First-principles data

Q: What does rev-vdW-DF2 give for Pb₂TeS (#47)?
A: The V/N is 30.5 A^3/atom.

Task: estimate the PET-OMAD-S (machine-learned potential) result for HgSnBi2 (Fm-3m).
Answer: V/N 27.2 A^3/atom

Q: What does PET-OMat-S (machine-learned potential) give for LiIrF6 (R-3)?
A: The V/N is 13.9 A^3/atom.
Measurements on it find a volume of 12.60 Å³/atom (diffraction).

Task: estimate the PET-MAD-S 1.6 (machine-learned potential) result for TiTa₂Si₅Ge (#5).
Answer: V/N 14.4 A^3/atom

Q: What does PBEsol give for NaCuBrI (#156)?
A: The V/N is 30.1 A^3/atom.

Task: estimate the Stillinger-Weber (force field) result for Cd₃Zn₂S₃Se₂ (#44).
Answer: V/N 23.8 A^3/atom

Q: What does PET-OMAD-S+D3(BJ) (machine-learned potential) give for Rh₂AlGa (#4)?
A: The V/N is 13.3 A^3/atom.

Q: What does MACE-MPA-0 (machine-learned potential) give for Zn3Si2GeP6 (C2)?
A: The V/N is 19.9 A^3/atom.

Q: What does BEEF-vdW give for LaNi₂SbN (#63)?
A: The V/N is 16.8 A^3/atom.

Task: estimate the MACE-MPA-0 (machine-learned potential) result for Cs₂LiAgBrCl₃ (#25).
Answer: V/N 33.2 A^3/atom

Q: What does r2SCAN give for Hf3ZrMo2Ge4 (Amm2)?
A: The V/N is 17.4 A^3/atom.

Task: estimate the PBEsol result for Ca₂Zn₃Ge (#26).
Answer: V/N 19.9 A^3/atom